Simulation summary

1. otavite (CdCO3) (space group R-3c): r2SCAN+rVV10 mean atomic volume 11.3 A^3/atom [measured: volume = 11.39 Å³/atom (diffraction)]
2. AgCdGaTe3 (space group Cm, monoclinic): DFT-HSE06 mean atomic volume 32.4 A^3/atom
3. Na3VO4 (space group Pmn21, orthorhombic): r2SCAN+rVV10 mean atomic volume 14.4 A^3/atom
4. BaMg2O3 (space group Cmc21, orthorhombic): DFT-HSE06 formation energy per atom -2.64 eV per atom
5. BaCa(O2)2 (space group P-1, triclinic): DFT-r2SCAN mean atomic volume 15.0 A^3/atom
6. Ca12Bi7Ge12AsO48 (space group R-3, rhombohedral): r2SCANh mean atomic volume 13.4 A^3/atom
7. KNa2Bi (space group Fm-3m, cubic): the study of doping limits (r2SCAN, against HSE06's band edges) n-type doping limit (E_CBM − EF) -0.40 eV, p-type Fermi-level pinning energy above the valence-band maximum -0.46 eV
8. Ag3AsSe4 (space group Pmn21): r2SCAN+rVV10 formation energy per atom -0.08 eV per atom
9. MnFe4In (space group P-1, triclinic): DFT-r2SCAN total magnetic moment per atom 2.41 μ_B/atom
10. InZr3N2 (space group P63/mmc, hexagonal), (0001)-oriented surface: PET-MAD, on structures that it relaxed and DFT didn't (remark: on the Zr side of (0001), next to Zr) MLIP activation barrier Ea for dissociation of adsorbed NH3 at MLIP-optimized geometries 0.43 eV, energy of the NH3 dissociation transition state, optimised and evaluated with a machine-learned interatomic potential -0.479 eV, MLIP energy of adjacent coadsorbed NH3 fragments (MLIP-relaxed structures) -2.94 eV
11. Mn2Fe3Al4 (space group I4/mmm): DFT-r2SCAN maximum local magnetic moment 2.92 μ_B, net magnetization 0.00 T, modulus of the electron spin polarization P(EF) 0.00 %, E(lowest non-FM order) − E(FM) -92 meV per magnetic atom
12. LaPdGe2 (space group Cmcm): DFT-r2SCAN ρ0λ 18.6 10⁻¹⁶ Ω m², best-axis ρλ product 14.4 10⁻¹⁶ Ω m², resistivity–mean free path product along the least favorable axis 37.9 10⁻¹⁶ Ω m², transport spin polarization (negative if minority spins dominate) 0.00 %
13. ZrPd5Ge (space group P4/mmm): DFT-r2SCAN formation energy per atom -0.71 eV per atom
14. CdSiN2 (space group Pna21, orthorhombic): r2SCAN+rVV10 mass per unit volume 5.94 g/cm^3, signed distance to the hull of all other phases (positive above) -3 meV/atom, energy of cohesion 4.73 eV per atom
15. CaMg2Ni9 (space group R-3m, rhombohedral), (02-21)-oriented surface: DFT-r2SCAN (remark: on (02−21), next to Ca, Mg and Ni) dissociative chemisorption energy of H2 with fragments on neighbouring sites at the r²SCAN level -1.41 eV
16. PdSb2 (space group Pa-3, cubic), (2 1 1)-oriented surface: DFT-r2SCAN γ_surf 0.83 J/m^2
17. Cu2InAlS4 (space group I-4, tetragonal): HSE06+D3 theoretical Eg 2.26 eV
18. TaCoGe (space group Pnma, orthorhombic): DFT-r2SCAN theoretical Eg 0.00 eV
19. BaGa2As2 (space group P21/c, monoclinic), neutral gallium vacancy (V_Ga): DFT-r2SCAN change in total supercell magnetisation on introducing a vacancy 1 μ_B
20. B32PN31 (space group Imm2, orthorhombic): HSE06+D3 mean atomic volume 9.0 A^3/atom
21. cubic spinel ZnGa2O4, (3 1 0)-oriented surface: r2SCAN+U (remark: may be polar) γ_surf 1.60 J/m^2
22. Bi3ScS6 (space group R-3, rhombohedral): r2SCAN+rVV10 total magnetic moment per atom 0.00 μ_B/atom
23. Ba4PbO6 (space group R-3c, rhombohedral): DFT-HSE06 theoretical smallest direct band-gap energy Eg,dir 3.26 eV, theoretical Eg (with SOC) 3.27 eV
24. rock-salt ZrN (space group Fm-3m), (100) surface: RPBE DFT-RPBE CO adsorption energy -0.682 eV